DFT results

r2SCAN meta-GGA predicts that cubic Cs2MgI4 (space group Fd-3m, no. 227) has a magnetic moment of 0.0 μB per atom.
the free ion's multiplets gives orthorhombic UPtGe (space group Imm2, no. 44) a 300 K effective moment of the f-block ion in the free-ion limit of 3.7 Bohr magnetons.
r2SCAN+rVV10 predicts that triclinic KGaGe2S6 (space group P1, no. 1) has a density of 3.15 g cm⁻³, an energy relative to the most stable decomposition products of -18 meV atom⁻¹ and a cohesive energy Ec of 3.83 eV/atom.
DFT (PBE) predicts that K2NaOsO6 (space group Fm-3m) has a theoretical electronic band gap of 0.0 eV.
HSE06 hybrid DFT gives trigonal HgTlSi7As (space group P3m1, no. 156) a theoretical electronic band gap of 0.0 eV.
r2SCAN meta-GGA predicts that orthorhombic ThP2 (space group Pnma, no. 62) has a formation enthalpy of -1.1 eV/atom.
r2SCAN meta-GGA predicts that tetragonal ThSbN (space group I41/amd, no. 141) has a theoretical electronic band gap of 0.0 eV.
Experiment gives SrIBr (Pnma) an optical gap of 5.7 eV (78 K). r2SCAN+rVV10 gives SrIBr (space group P3m1) a theoretical electronic band gap of 4.6 eV.
r2SCAN meta-GGA predicts that hexagonal Ti2Fe3Si (space group P63/mmc, no. 194) (no spin) has a theoretical electronic band gap of 0.0 eV.
DFT (PBE) gives CuS (space group Pm-3m) a magnetic moment of 0.0 μB per atom.
In the lab, Na3Fe2S4 (Pnma) shows a density of 2.71 g/cm³ (X-ray density, X-ray diffraction). r2SCAN meta-GGA gives monoclinic Na3Fe2S4 (space group Cm, no. 8) a density of 2.56 g cm⁻³, an energy relative to the most stable decomposition products of 49 meV atom⁻¹ and a cohesive energy Ec of 3.70 eV/atom.
In the lab, TaGe2 (P6222) shows a density of 11.28 g/cm³ (CrSi2 type, pycnometric). DFT (PBE) gives C40 tantalum digermanide a density of 11.01 g cm⁻³, an energy relative to the most stable decomposition products of -34 meV atom⁻¹, a cohesive energy Ec of 5.42 eV/atom and an electronic DOS g(EF) of 0.41 per eV per atom.
r2SCAN meta-GGA gives cubic Ir2As (space group Fm-3m, no. 225) (no spin) a density of 16.24 g cm⁻³, a cohesive energy Ec of 5.75 eV/atom and an electronic DOS g(EF) of 0.27 per eV per atom.
r2SCAN meta-GGA gives Lu2MgB4O10 (space group P21/c) a theoretical smallest valence-to-conduction band separation at the same k-point of 5.94 eV.
r2SCAN+U predicts that trigonal NiZrWO6 (space group P312, no. 149) has an atomic volume of 12 Å³ per atom.
r2SCAN+U gives cubic Hg2CrO4 (space group Fd-3m, no. 227) an atomic volume of 15 Å³ per atom.
HSE06 hybrid DFT predicts that rhombohedral RbTlBr2 (space group R-3m, no. 166) has a theoretical electronic band gap of 4.2 eV.
r2SCAN meta-GGA predicts that tetragonal Ta3Ru5B2 (space group P4/mbm, no. 127) has an average energy of the filled Ru d states of -3.60 eV.
When MnBi (NiAs type, P63/mmc) is measured, the ordered moment is 3.95 μB (for Mn, neutron diffraction). When MnBi (P63/mmc) is measured, the saturation magnetisation is 0.855 T. r2SCAN meta-GGA gives tetragonal manganese bismuth (MnBi) (space group P4/mmm, no. 123) a largest atom-resolved magnetic moment of 4.35 Bohr magnetons, a magnetization of 0.00 T, an unsigned degree of spin polarisation at EF of 0.0 % and a ferromagnetic stabilization energy relative to the lowest competing magnetic order of -108 meV per magnetic atom.
When GeTe (rhombohedral, R3m) is measured, the density is 6.19 g/cm³. HSEsol gives cubic germanium monotelluride (GeTe) (space group P213, no. 198) a theoretical smallest valence-to-conduction band separation at the same k-point of 0.44 eV, a density of 6.40 g cm⁻³ and an energy relative to the most stable decomposition products of 32 meV atom⁻¹.
HSE06 hybrid DFT predicts that aragonite calcium carbonate has a theoretical smallest valence-to-conduction band separation at the same k-point of 6.23 eV.
r2SCAN meta-GGA predicts that triclinic CsP3O8 (space group P1, no. 1) has a density of 3.03 g cm⁻³, an energy relative to the most stable decomposition products of 10 meV atom⁻¹ and a cohesive energy Ec of 5.05 eV/atom.
r2SCAN meta-GGA gives monoclinic NaNbS6 (space group Cc, no. 9) a density of 2.95 g cm⁻³, an energy relative to the most stable decomposition products of -12 meV atom⁻¹ and a cohesive energy Ec of 3.93 eV/atom.
r2SCAN+rVV10 predicts that monoclinic NaLiZr2S5 (space group C2/m, no. 12) has a density of 3.23 g cm⁻³ and a cohesive energy Ec of 5.03 eV/atom.